First-principles data

Pb3ZnS4 [R-3m, no. 166] was studied in DFT (PBE), where its me* equals 0.27 m₀.
Within DFT-LDA, anatase-type ZrO2 is found to have a theoretical Eg of 3.82 eV. Experimentally, ZrO2 (P21/c) has a band gap of 5.5 eV.
Within LAK, Au2PdSn2Sb [P-4m2] is found to have a density of states within about 0.2 eV of the Fermi energy of 0.390 states/eV per atom.
ordered Ga0.5Al0.5P [P3m1, no. 156] (uniaxial [0001] strain of -0.5%) was studied in PBE+D3(BJ), where its me* equals 0.29 m₀.
Be2ZnCdO4 [Pm, no. 6] (uniaxial [100] strain of -1%) was studied in DFT (PBEsol), where its strain energy per atom equals 0.648 meV atom⁻¹ and its uniaxial stress (tension positive) equals -1.768 GPa.
Within DFT (PBEsol), Cu3In2AlO6 [P-3m1] (+1% biaxial strain in the (10-10) plane) is found to have an atomic volume of 12.5 Å³ per atom.
Within DFT-LDA, Al2InGaS6 [R3] is found to have a me* of 0.16 m₀.
MnAg [Pm-3m, no. 221] was studied in DFT (PBEsol) (remark: not the ground state), where its net magnetization equals 2.03 μB/atom.
CaCuZrO4 [I4mm, no. 107] was studied in DFT (PBE), where its atomic volume equals 12.0 Å³ per atom.
ScBiO4 [I-4, no. 82] was studied in PBEsol0, where its theoretical Eg equals 4.72 eV.
Within r2SCAN meta-GGA, Y3PbVO8 [Cmcm, no. 63] is found to have a net magnetization of 0.00 μB/atom.
Within MACE-MPA-0+D3(BJ) (machine-learned potential), Pb2HfTiO6 [P4mm] (+1% uniaxial strain along [001], other dimensions held) is found to have a strain energy per atom of 0.579 meV atom⁻¹ and a uniaxial stress (tension positive) of 1.307 GPa.